Computed values

1. orthorhombic Al3Cu5 (space group Cmmm): GGA-PBEsol (remark: without LO-TO splitting) highest Γ-point phonon frequency 361 cm-1
2. orthorhombic ZnMgO2 (space group Pmmn), (100) biaxial strain, ε = +3%: optB88-vdW atomic volume 10.3 Å3/atom
3. cubic TaHfF6 (space group Fm-3m): SCAN+rVV10 (remark: doubtful: a missing or small moment may come from starting with too little spin, or none) calculated electronic band gap 0.00 eV
4. CsOsF6 (space group R-3m): LDA calculated electronic band gap 0.90 eV
5. tetragonal Au4SrBaO4 (space group I-4m2): r²SCAN (remark: doubtful: the cell and its end members may not have kept one structure) mixing energy relative to BaAu2O2 and SrAu2O2 in the I41/amd structure 4.899 meV/atom
6. rhombohedral Ba2AsPS6 (space group R3): rVV10 mh* (harmonic average over directions) 0.841 m0
7. tetragonal In2AuTi (space group P4/mmm): WC near-Fermi-level density of states (DOS, window half-width ≈ 0.2 eV) 0.551 states/eV per atom, average electron speed at the Fermi level 4.321 10⁵ m/s
8. L11 PdPt: rev-vdW-DF2 formation energy -0.03 eV per atom
9. rhombohedral Ga5AsSb4 (space group R3m): GGA-PBEsol c33 110.0 GPa, c44 28.97 GPa, ν_VRH 0.254, empirically estimated Vickers hardness 4.816 GPa, longitudinal sound velocity vl (polycrystalline) 4.185 km s⁻¹, transverse acoustic velocity vT in polycrystalline form 2.402 km s⁻¹
10. Ta3NbW2Mo2 (space group I4mm): LDA calculated electronic band gap 0.00 eV
11. orthorhombic B5N3PAs (space group Imm2), under 2 GPa: r²SCAN distance from B to its farthest first-shell neighbor 1.931 Å, relative change in volume ΔV/V0 -0.775 %
12. rhombohedral Si5C3 (space group R3m), uniaxial strain ∥ [0001]: -1%: MACE-MPA-0 (machine-learned potential) atomic volume 12.2 Å3/atom
13. rhombohedral Si2S3 (space group R-3m): r²SCAN+rVV10 atomic volume 17.4 Å3/atom
14. hexagonal CoRh2Mo3 (space group P-6m2), under 2 GPa: mBEEF magnetic moment 0.15 μB per atom
15. rhombohedral Al2YSc2N5 (space group R-3m): r²SCAN average electron effective mass 0.34 m0
16. orthorhombic AlGa2In2As5 (space group Imm2): r²SCAN (remark: without LO-TO splitting) highest Γ-point phonon frequency 347 cm-1
17. NbP2 (space group C2/m), +1% biaxial strain in the (001) plane: r²SCAN atomic volume 16.3 Å3/atom
18. monoclinic InSc3Sr2O8 (space group Cm): r²SCAN (remark: without LO-TO splitting) highest Γ-point phonon frequency 661 cm-1
19. monoclinic ZrZnK2S4 (space group P2/m): HSE (remark: without LO-TO splitting) highest Γ-point phonon frequency 330 cm-1
20. tetragonal LiNaSeO4 (space group I-4): HSE wavenumber of the lowest-lying optical phonon at the Brillouin zone centre (negative if imaginary) 126.3 cm-1
21. SrLaCu2As2 (space group P-3m1): GGA-PBEsol (remark: without LO-TO splitting) highest Γ-point phonon frequency 229 cm-1
22. LaScNi2Al2 (space group P-3m1): SOGGA formation energy -0.47 eV per atom
23. cubic Ag3Li (space group Pm-3m): GGA-PBEsol calculated electronic band gap 0.00 eV
24. monoclinic TcBa2H7 (space group Cm), applied [001]–[010] shear of +4.5%: PET-OMat-S+D3(BJ) (machine-learned potential) strain energy 0.793 meV/atom, shear stress σs 0.282 GPa
25. trigonal ZnCd2Mg3Se6 (space group P3m1), same cell size and shape as Mg3Cd2ZnS6: HISS calculated electronic band gap 2.86 eV
26. monoclinic Bi3AlGa3As (space group Pm): GGA-PBEsol atomic volume 29.4 Å3/atom
27. tetragonal GaPt6Hf (space group P4/mmm): HSE calculated electronic band gap 0.00 eV
28. alpha-tin(II) selenide: LDA atomic volume 25.3 Å3/atom [measured: SnSe (Fm-3m): volume 27.27 Å³/atom (diffraction)]
29. tetragonal ScAg2BO4 (space group I-4): r²SCAN+D3(BJ) average ε∞ 4.583, long-wavelength refractive index n∞ averaged over polarisation directions 2.141
30. triclinic Hg2SeS (space group P1): GW (G0W0@r²SCAN) calculated electronic band gap 2.05 eV
31. orthorhombic PbAg2S3 (space group Cmc21): GGA-PBEsol (remark: doubtful: the gap is so narrow that the bands may be crossed or inverted) calculated electronic band gap 0.04 eV
32. tetragonal Sn2HgMgP4 (space group I-4), uniaxially strained by +1.6% along [001], zero transverse strain: HSE wavenumber of the lowest-lying optical phonon at the Brillouin zone centre (negative if imaginary) 55.33 cm-1